Simulation summary

Si2C [I-4m2], neutral Si vacancy defect (next to 4 C), in the silicon-rich limit, using a cell of 54 atoms; AM05 (remark: doubtful: it includes the strain energy of another functional's geometry); formation energy E_f 3.27 eV
V4AgGaC2 [P-6m2], (11-20) surface, 7.2 Å film; MACE-MPA-0 (machine-learned potential); surface energy γ 2.40 J m-2
WSi7GeC7 [Cm], intermediate pair; GGA-PBEsol; density of states within about 0.4 eV of the Fermi energy 0.217 states/eV per atom
Ca2Ag4ZnGa3 [C222], Ge-for-Ga substitution (4-fold site), 1 out of 9; r²SCAN; unit cell dimension a 6.111 Å; b 6.107 Å; length of lattice vector c 10.97 Å; average distance from the dopant site to its 4 nearest neighbors 2.623 Å; ΔV_atom/V_atom 0.151 %
MgScZnIn [F-43m], Ag-for-Mg substitution, 1 out of 8; r²SCAN; unit cell dimension a 6.815 Å; average distance from the dopant site to its 8 nearest neighbors 2.908 Å; ΔV_atom/V_atom -0.604 %
AlBN2 [R3m]; PBE0@PBE; calculated maximum gap around the Fermi energy 5.162 eV; calculated HOMO-LUMO gap 5.162 eV
Pd6Al5 [Immm]; PET-OMat-S (machine-learned potential); Voigt–Reuss–Hill shear modulus 35.65 GPa; Young's modulus E in the Hill approximation 98.20 GPa; ν_VRH 0.377; longitudinal wave velocity of the polycrystalline aggregate 4.857 km/s; polycrystalline transverse sound velocity 2.155 km/s; Debye temperature derived from elastic moduli 292.2 K
ordered In0.2Ga0.4Al0.4P(100) surface [I-4m2], 3.9 Å thin film; GGA-PBEsol; surface energy γ 0.70 J m-2
Ga2Al2BAs5 [R3m], (11-20) surface, 3.9 Å film; PET-OMat-S (machine-learned potential); surface energy γ 0.42 J m-2
BiSBr [P21/m], sheet, 5 layers; rVV10; VBM depth below vacuum 6.51 eV
HfZrCTe [P6_3mc]; r2SCAN+D3(BJ); density of states within about 0.4 eV of the Fermi energy 0.246 states/eV per atom
ZrAgZn2(110) surface [Fm-3m], 9.0 Å thin film; HSE06; workfunction 4.24 eV
SnO2(001) surface [Fd-3m], 4.5 Å thin film; HSE06@PBE; CBM depth below vacuum 4.78 eV; vs experiment: SnO2 (P42/mnm): electron affinity 4.3 eV
ordered Mg0.5Cd0.5S [P3m1], Mn-for-Cd substitution (site 2 of 3), 1 out of 9; r2SCAN+rVV10; calculated maximum gap around the Fermi energy 1.903 eV; calculated HOMO-LUMO gap 1.903 eV
ordered Ta0.5Nb0.5TiAl2 [I4/mmm]; r2SCAN+SOC (remark: doubtful: it includes the strain energy of another functional's geometry); formation enthalpy -0.39 eV atom⁻¹
ordered GeSe0.5Te0.5 [Pmc2_1]; mBEEF; orientationally averaged effective hole mass (harmonic average) 0.531 m_0
SrZn2Sn2(100) surface [P2_1/m], 18.7 Å thin film; HSEsol; density of states within about 0.2 eV of the Fermi energy 0.186 states/eV per atom
Nb2Mn2FeAl [Cmcm]; PET-OMat-S (machine-learned potential); Voigt–Reuss–Hill shear modulus 80.70 GPa; Young's modulus E in the Hill approximation 209.1 GPa; maximum phonon frequency at Γ (simulation cell) 426.7 cm⁻¹; mixing energy relative to Nb2Mn3Al and Nb2Fe3Al in the P63/mmc structure 7.173 meV/atom; ν_VRH 0.296; longitudinal wave velocity of the polycrystalline aggregate 6.056 km/s
Co5Si(110) surface [P4/mmm], 5.4 Å thin film; GGA-PBEsol; density of states within about 0.2 eV of the Fermi energy 1.221 states/eV per atom; near-EF spin polarization -65.50 %; maximum local spin moment 1.897 μ_B
TaSn2S4Se2 [Cm], two-dimensional structure, 1-layer-thick film; rVV10; cleavage energy Ecl 0.35 J m-2
Ag10In3SnSb2 [Pm]; OFR2; density of states within about 0.4 eV of the Fermi energy 0.322 states/eV per atom
LiH2SeI [Pmma], Cl-for-Se substitution, 1 out of 8; GGA-PBEsol (remark: doubtful); substitutional energy 1.18 eV
V3Ir5 [Amm2]; HSE06; density of states within about 0.4 eV of the Fermi energy 0.559 states/eV per atom
Ti3RhIr8 [P2/m]; GGA-PBEsol; calculated energy band gap 0.00 eV
Hf5NbFe4(101) surface [P4/mmm], 6.1 Å thin film; r²SCAN; workfunction 3.99 eV
Ti6ZnBi [Pm-3], Ge-for-Bi substitution, 1 out of 4; rev-vdW-DF2 (remark: doubtful: it includes the strain energy of another functional's geometry); substitutional energy -1.70 eV
ordered Sr0.5Ca0.5WO4 [P2]; LDA; orientationally averaged effective hole mass (harmonic average) 1.934 m_0; mixing energy relative to SrWO4 and CaWO4 in the P2/c structure 9.430 meV/atom
TiNb3Al12 [Im-3m]; vdW-DF; density of states within about 0.4 eV of the Fermi energy 0.557 states/eV per atom
TaO2 [I41/a], Sc substituting for Ta, 1 in 8; GGA-PBEsol; substitutional energy -2.80 eV
ZrSn2Se6, neutral Zr-on-Sn antisite in a sheet, 36-atom cell, from the pure elements; TM (remark: doubtful: it includes the strain energy of another functional's geometry); formation energy E_f -3.02 eV
β-HgS, Rh-for-Hg substitution, 1 out of 16; HSE06; calculated maximum gap around the Fermi energy 0.222 eV; calculated HOMO-LUMO gap 0.222 eV; total magnetic moment per cell 3 μ_B; maximum local spin moment 1.856 μ_B; vs experiment: HgS (F-43m): optical gap 0.54 eV (film, absorption edge from transmission and reflection)
Bi5SbTe9 [P3m1], neutral Sb self-interstitial, 45 atoms per supercell, pure elements as reference; PET-MAD-S 1.6+D3(BJ) (machine-learned potential); formation energy E_f 1.61 eV